According to DFT (PBEsol), Sr2CaMoO6 (Fm-3m) has a V/N of 13.9 A^3/atom. Measurements on Sr2CaMoO6 (P21/c) find a volume of 13.79 Å³/atom (diffraction).
At the PET-OMat-S (machine-learned potential) level, V3Se4 (C2/m) (biaxial ε_∥ = +2%, (001) plane) shows a V/N of 18.7 A^3/atom. In experiments on unstrained V3Se4 (C2/m), the volume is 18.24 Å³/atom (diffraction).